Calculated properties

Compound  Space group  System  Method  Remark  Result  lab value
pyrite-type PtBi2  Pa-3  -  GGA-PBEsol  -  average volume per atom 25.3 Å³ per atom  volume = 25.09 Å³/atom (diffraction)
ordered In₀.₇₅Ga₀.₂₅As₀.₇₅Sb₀.₂₅  Cm, no. 8  -  PET-MAD-S 1.6+D3(BJ) (machine-learned potential)  -  lowest zone-center optical phonon frequency (negative if imaginary) 39.98 1/cm  -
SrTe3  P-421m  -  GAM  -  elastic stiffness coefficient c13 5.37 GPa; elastic stiffness coefficient c33 31.14 GPa; elastic stiffness coefficient c44 3.96 GPa; Poisson's ratio (Hill) 0.323; polycrystalline longitudinal sound velocity 2.309 km s⁻¹; transverse acoustic velocity v_T in polycrystalline form 1.181 km s⁻¹  -
Cd₅Zn₂Se₃Te₄  R3m, no. 160  -  GGA-PBEsol  -  lowest zone-center optical phonon frequency (negative if imaginary) 17.09 1/cm  -
SrLu₂HfO₆  R3̄, no. 148  +2% equibiaxial strain in (0001)  HSE  -  calculated lowest direct bandgap 5.303 eV; E(ε) − E(0) 11.26 meV atom⁻¹; average in-plane stress (tensile positive) 5.956 GPa  -
Cs2CaCd2S4  C2/m  -  GGA-PBEsol  -  calculated lowest direct bandgap 1.954 eV  -
Fe₉Mo₃Co₂  Amm2, no. 38  5 GPa  PET-OMat-S (machine-learned potential)  -  average volume per atom 11.9 Å³ per atom  -
CdZrN₂  I4₁/amd, no. 141  -  PET-MAD-S 1.6 (machine-learned potential)  -  lowest zone-center optical phonon frequency (negative if imaginary) -39.80 1/cm  -
TaPt3  Pm-3m  -  GGA-PBEsol  -  formation energy -0.55 eV/atom  -
CaTiF6  R-3  -  GGA-PBEsol  -  median optical transition energy 9.479 eV  -
NbMnCoPt  Pmmm, no. 47  -  GAM  doubtful: it includes the strain energy of another functional's geometry  formation energy -0.14 eV/atom  -
RbNaMnH₆  F4̄3m, no. 216  cell parameters taken from KNaMnH₆  WC  doubtful  hole eff. mass (directional harmonic avg.) 1.591 m₀  -